Task: estimate the r²SCAN+rVV10 result for Au3PtSbSc4Sn3 (No. 160).
Answer: net spin moment 0.00 μB per atom

Task: estimate the anisotropic Eliashberg theory in r²SCAN result for MoB2 (R-3m) (spin-orbit: if heavy).
Answer: T_c (anisotropic Eliashberg, r2SCAN, any SOC correction included) 7.2 K

Task: estimate the HSE result for GeOs2Si2 (No. 60).
Answer: calculated band gap 1.42 eV

Task: estimate the r²SCANh result for Mg2O8Ti3 (No. 12).
Answer: E_f -3.23 eV/atom

Task: estimate the HSE result for NaGa3N3H (R3m).
Answer: E_f -0.45 eV/atom

Q: What does r²SCAN+rVV10 give for Ge4Os3Ru (No. 146)?
A: The net spin moment is 0.00 μB per atom.

Q: What does r²SCAN give for Al31Fe8Ir3Os5 (No. 25)?
A: The net spin moment is 0.00 μB per atom.

Task: estimate the r²SCAN+U result for La2TiVO6 (P21/c).
Answer: max. atomic moment 2.04 μB, μ_0M 0.00 T and energy of the lowest non-ferromagnetic order relative to the ferromagnetic state -18 meV per magnetic atom

Q: What does r²SCAN give for PdCu3Be4 (I4/mmm)?
A: The mean atomic volume is 10.0 Å^3/atom.

Q: What does r²SCAN give for Al2O3 (No. 12)?
A: The crystallographic density D_x is 2.58 g/cc, the formation energy with respect to competing phases is 74 meV/atom and the energy of cohesion is 6.38 eV/atom.
In experiments on Al2O3 (hexagonal, R-3c), the density is 4 g/cm³. In experiments on Al2O3 (phase not stated), the cohesive energy is 730 kcal/mol, or 6.33 eV per atom.

Q: What does r²SCAN give for Al6C9Hf5 (No. 164)?
A: The net spin moment is 0.00 μB per atom.

Task: estimate the DD-r²SCANH with spin-orbit coupling result for CuGaTe4Zn2 (No. 82).
Answer: calculated band gap 1.28 eV

Task: estimate the MPB, on r²SCAN with the gap of HSE06 result for 1T-GeS2.
Answer: min. pitch of two adjacent waveguides operating at 1550 nm 1246 nm

Task: estimate the r²SCAN+rVV10 result for the (301) face of AlSb (No. 136).
Answer: surface energy γ 0.62 J/m²

Task: estimate the r²SCAN result for Y2Os3Si (P63/mmc) (remark: the magnetic order is undecided).
Answer: max. atomic moment 0.54 μB, μ_0M 0.18 T, magnitude of the spin polarization at the Fermi level 22 % and energy of the lowest non-ferromagnetic order relative to the ferromagnetic state 1 meV per magnetic atom

Q: What does a thermal average over PBEsol's bands (fitted to HSE06's) give for BiMg2GaO6 (R3) (carriers: electrons)?
A: The n-type conductivity effective mass from HSE06 bands is 0.417 m₀.

Task: estimate the r²SCAN+rVV10 result for the (010) face of Al3SbTe3 (No. 38).
Answer: surface energy γ 0.54 J/m²

Task: estimate the r²SCANh result for Ca2CuO6W (No. 2).
Answer: net spin moment 0.00 μB per atom

Task: estimate the DFT-LDA result for Sr2BeAl (R3m).
Answer: mean atomic volume 31.0 Å^3/atom

Q: What does r²SCAN give for Cu3MgS8 (No. 148)?
A: The net spin moment is 0.00 μB per atom.

Q: What does r²SCAN give for the (510) face of Ru2Y2Zr3 (No. 15)?
A: The surface energy γ is 1.45 J/m².

Task: estimate the r²SCAN result for AlPt6Sn (No. 225).
Answer: calculated band gap 0.00 eV

Q: What does HSE06 with independent particles give for MgPd3O7 (R-3) (wavelength: 193)?
A: The HSE06 absorption coefficient at 193 nm is 140.12 per μm, the HSE06 high-frequency dielectric constant in the independent-particle approximation is 6.29 and the HSE06 Abbe number is 10.0.

Task: estimate the r²SCAN+rVV10 result for the (130) surface of HF (Cmc21).
Answer: surface energy γ 0.16 J/m²

Q: What does r²SCAN give for Zn4CoFe2GaSn4N12 (C2)?
A: The mean atomic volume is 12.7 Å^3/atom.

Task: estimate the r²SCAN result for Ba2BiO6Ta (No. 148).
Answer: E_f -2.77 eV/atom

Task: estimate the HSE result for 2H-Te2W (No. 194).
Answer: calculated minimum direct band gap 1.36 eV and calculated band gap including spin-orbit coupling 0.97 eV
When Te2W (1T' monolayer, Pmn21) is measured, the band gap is 0.06 eV (monolayer, film, ARPES).

Q: What does Boltzmann equation in PET-MAD, on a structure that the potential relaxed and DFT didn't give for AsBeCaF (No. 129) (temperature: 300)?
A: The average phonon thermal conductivity at 300 K from Boltzmann transport with an ML potential is 10.63 W/m-K, the κ_ph at 300 K along the most thermally conductive direction, from the BTE using a machine learning potential (MLP) is 13.03 W/m-K, the lattice thermal conductivity along the least conductive direction at 300 K (BTE, machine-learned potential) is 5.82 W/m-K, the κ_L anisotropy (max/min) at 300 K from the phonon BTE with an ML potential is 2.24, the average lattice thermal conductivity without isotope scattering at 300 K from the Boltzmann transport equation with a machine-learned interatomic potential is 10.70 W/m-K and the mean ratio of phonon linewidth to phonon frequency at 300 K from the Boltzmann equation with MLIP force constants is 1.16 %.

Task: estimate the r²SCAN result for CMoNTa (No. 8).
Answer: E_f -0.70 eV/atom

Q: What does r²SCAN+U give for IrO9V3 (No. 15)?
A: The bulk modulus B_0 is 47 GPa.

Task: estimate the r²SCAN result for tetragonal BaO3Ti (No. 99) (remark: without LO-TO splitting).
Answer: top zone-centre optical mode 555 1/cm
As measured, BaO3Ti (P4mm) has a highest zone-centre phonon of 515 cm⁻¹ (single crystal, Raman).

Task: estimate the r²SCAN result for La4O27Ta4W5 (No. 165).
Answer: net spin moment 0.00 μB per atom